Simulation summary

When Ni2CuSn [Amm2, #38] (under 3 GPa pressure) is calculated with DFT-r2SCAN, the volume is 12.7 Å³/atom. Measurements on Ni2CuSn (Fm-3m) at ambient pressure find a volume of 13.05 Å³/atom (diffraction).
When ordered W0.25Mo0.75S2 [Pm, #6] is calculated with r2SCAN+D3(BJ), the volume is 18.2 Å³/atom.
When Si2GeO6 [C2, #5] is calculated with rigid-ion Morse (force field), the volume is 13.7 Å³/atom.
We ran DFT-r2SCAN on 2H-SiC [P63mc, #186] and found that its volume is 10.4 Å³/atom. Experimentally, SiC (P63mc) has a volume of 10.34 Å³/atom (diffraction).
We ran SevenNet-l3i5 (machine-learned potential) on K2CdHgCl6 [P4/mmm, #123] and found that its volume is 29.9 Å³/atom.
When CdHgTe2 [P1] is calculated with PET-MAD-S 1.6 (machine-learned potential), the volume is 31.7 Å³/atom.
When TiW3 [C2/m, #12] (+2% uniaxial strain parallel to [010]) is calculated with PET-OMat-S (machine-learned potential), the volume is 16.2 Å³/atom.
We ran MACE-MPA-0 (machine-learned potential) on AgTaO3 [R3c, #161] and found that its volume is 12.5 Å³/atom. Measurements on it find a volume of 12.10 Å³/atom (diffraction).
When Hf2GeSiO8 [Pmmm, #47] is calculated with DFT-PBE, the volume is 11.0 Å³/atom.
We ran DFT-PBE on BaHgGeSe4 [Ama2, #40] and found that its volume is 31.5 Å³/atom. Measurements on BaHgGeSe4 (Ama2) find a volume of 29.65 Å³/atom (153 K, diffraction).
We ran PBE+D3(BJ) on WNbS2Te2 [P-6m2, #187] and found that its volume is 20.7 Å³/atom.
We ran MACE-MPA-0 (machine-learned potential) on ordered PtGe0.5Si0.5 [Pmc21, #26] ((001) biaxial strain, ε = +1%) and found that its volume is 16.1 Å³/atom.
We ran DFT-PBE on tetragonal ZnF2 (+3% uniaxial strain parallel to [001]) and found that its volume is 12.2 Å³/atom. As measured, unstrained ZnF2 (P42/mnm) has a volume of 11.55 Å³/atom (diffraction).
We ran DFT-PBE on MoMnHgAl9 [P-6m2] and found that its volume is 17.0 Å³/atom.
We ran DFT-PBEsol on Mg2ZnN2 [I4/mmm] and found that its volume is 11.8 Å³/atom.
We ran DFT-PBE on CaZnTe2 [R-3m, #166] and found that its volume is 28.4 Å³/atom.
When Pt3PdSi4 [Pm] (+0.75% biaxial strain in the (010) plane) is calculated with DFT (LDA), the volume is 14.7 Å³/atom.
We ran PBE+rVV10L on rock-salt ZrN [Fm-3m] and found that its volume is 12.1 Å³/atom. In the lab, ZrN (Fm-3m) shows a volume of 11.99 Å³/atom (diffraction).
When InAgTe2 [P-421m, #113] is calculated with DFT-r2SCAN, the volume is 29.1 Å³/atom. Experimentally, InAgTe2 (I-42d) has a volume of 33.02 Å³/atom (diffraction).
When B2 AlRu [Pm-3m] is calculated with DFT-PBE, the volume is 13.5 Å³/atom. Experimentally, it has a volume of 13.39 Å³/atom (diffraction).
When ZrGeO4 [R-3m, #166] is calculated with DFT-r2SCAN, the volume is 25.6 Å³/atom. When ZrGeO4 (I41/a) is measured, the volume is 10.41 Å³/atom (diffraction).
When orthorhombic Cu2GeSe3 ((001) biaxial strain, ε = -0.5%) is calculated with DFT (LDA), the volume is 21.0 Å³/atom. Experimentally, unstrained Cu2GeSe3 (Cc) has a volume of 21.48 Å³/atom (293 K, diffraction).
When NiH [Fm-3m] is calculated with DFT-PBEsol, the volume is 6.2 Å³/atom.
We ran DFT (LDA) on Hf2Ti2NbN5 [Cm] and found that its volume is 10.3 Å³/atom.